- Ca$_3$Cd$_2$As$_4$ in #12, cell parameters taken from Ca$_3$Cd$_2$P$_4$: PBEsol (remark: without LO-TO splitting) highest optical phonon frequency at Γ 236 cm⁻¹
- MgCd2Hg2Se5 in R3m: PBEsol (remark: without LO-TO splitting) highest optical phonon frequency at Γ 284 cm⁻¹
- Cs$_3$TaO$_2$S$_2$ in #44, under 2 GPa pressure: PBEsol (remark: without LO-TO splitting) highest optical phonon frequency at Γ 846 cm⁻¹
- WPdNi$_2$Ge$_2$ in #99: PBEsol (remark: without LO-TO splitting) highest optical phonon frequency at Γ 290 cm⁻¹
- hexagonal gadolinium(III) oxide, ε$_{biax}$ = -3.6% in the (10$\bar{1}$0) plane: HISS (remark: without LO-TO splitting) highest optical phonon frequency at Γ 517 cm⁻¹; vs experimental value: unstrained Gd2O3 (Ia-3): highest zone-centre phonon 569 cm⁻¹ (powder, Raman)
- Y$_2$CuZnP$_2$O$_2$ in #115: MACE-MPA-0 (machine-learned potential) (remark: without LO-TO splitting) highest optical phonon frequency at Γ 494 cm⁻¹
- Ag$_2$CdZrO$_4$ in #82: MACE-MPA-0 (machine-learned potential) (remark: without LO-TO splitting) highest optical phonon frequency at Γ 655 cm⁻¹
- MoAs in P-6m2: LDA (remark: without LO-TO splitting) highest optical phonon frequency at Γ 304 cm⁻¹
- TaCoRh2 in P4/mmm: MACE-MPA-0 (machine-learned potential) (remark: without LO-TO splitting) highest optical phonon frequency at Γ 210 cm⁻¹
- Pd$_4$Ga in #65, cell parameters taken from Pd$_4$Si: HSE06 (remark: without LO-TO splitting) highest optical phonon frequency at Γ 264 cm⁻¹
- epsilon-Ag3Sn in Pmmn: PET-OMAD-S (machine-learned potential) (remark: without LO-TO splitting) highest optical phonon frequency at Γ 156 cm⁻¹
- Rb$_4$I$_3$BrF$_4$ in #38, uniaxial strain ∥ [001]: +1.5%, transverse dimensions constant: PBEsol (remark: without LO-TO splitting) highest optical phonon frequency at Γ 263 cm⁻¹
- KBiF4 in No. 141: PBEsol (remark: without LO-TO splitting) highest optical phonon frequency at Γ 405 cm⁻¹
- ordered Cd$_{0.75}$Zn$_{0.25}$Se in #121: r2SCAN (remark: without LO-TO splitting) highest optical phonon frequency at Γ 202 cm⁻¹
- Sn$_2$Pb$_3$Si$_3$ in #35, ε$_{biax}$ = -1% in the (001) plane: PET-MAD-S 1.6 (machine-learned potential) (remark: without LO-TO splitting) highest optical phonon frequency at Γ 402 cm⁻¹
- MgAg2Sn in P4/mmm: r2SCAN (remark: without LO-TO splitting) highest optical phonon frequency at Γ 224 cm⁻¹
- tetracobalt nitride in #221, ε$_{biax}$ = +3% in the (111) plane: PBEsol (remark: without LO-TO splitting) highest optical phonon frequency at Γ 620 cm⁻¹
- Zn4SeS2Te in Cm, +3.6% uniaxial strain along [100], other dimensions held: r2SCAN (remark: without LO-TO splitting) highest optical phonon frequency at Γ 275 cm⁻¹
- KNaS in #194: PBEsol (remark: without LO-TO splitting) highest optical phonon frequency at Γ 247 cm⁻¹
- Na2BaSrSb2 in P-4m2, on the lattice of Na2BaSrAs2: HISS (remark: without LO-TO splitting) highest optical phonon frequency at Γ 195 cm⁻¹
- CuBO$_2$ in #12: HSE06 (remark: without LO-TO splitting) highest optical phonon frequency at Γ 1265 cm⁻¹
- LaMnSbO$_6$ in #149, ε$_{biax}$ = -2% in the (10$\bar{1}$0) plane: HSE06 (remark: without LO-TO splitting) highest optical phonon frequency at Γ 724 cm⁻¹
- Si2S3O in C2, +2% biaxial strain in the (010) plane: PET-OMAD-S (machine-learned potential) (remark: without LO-TO splitting) highest optical phonon frequency at Γ 933 cm⁻¹
- ZnPbF$_6$ in #148: PBEsol (remark: without LO-TO splitting) highest optical phonon frequency at Γ 492 cm⁻¹
- Ca$_2$TaN$_3$ in #15: HSE06 (remark: without LO-TO splitting) highest optical phonon frequency at Γ 790 cm⁻¹
- MgHg$_2$Zn$_2$S$_5$ in #44: r2SCAN (remark: without LO-TO splitting) highest optical phonon frequency at Γ 382 cm⁻¹
- SrMg$_2$InSn in #107, shear strain of +3.6% between the [110] and [001] directions: PET-OMAD-S (machine-learned potential) (remark: without LO-TO splitting) highest optical phonon frequency at Γ 232 cm⁻¹
- gamma-nickel(II) orthosilicate, +3% (111) biaxial strain, out-of-plane dimension fixed: rigid-ion Morse (force field) (remark: without LO-TO splitting) highest optical phonon frequency at Γ 832 cm⁻¹; vs experimental value: unstrained Ni2SiO4 (Fd-3m): highest zone-centre phonon 848 cm⁻¹ (Raman)
- BaSrCdBr$_6$ in #44: vdW-DF2 (remark: without LO-TO splitting) highest optical phonon frequency at Γ 142 cm⁻¹
- monoclinic digallium triselenide, +4.5% (010) biaxial strain, out-of-plane dimension fixed: r2SCAN (remark: without LO-TO splitting) highest optical phonon frequency at Γ 271 cm⁻¹
- Ra$_2$LaBiO$_6$ in #148: r2SCAN (remark: without LO-TO splitting) highest optical phonon frequency at Γ 651 cm⁻¹
- SnGe3Si2N8 in R3m: PBEsol (remark: without LO-TO splitting) highest optical phonon frequency at Γ 940 cm⁻¹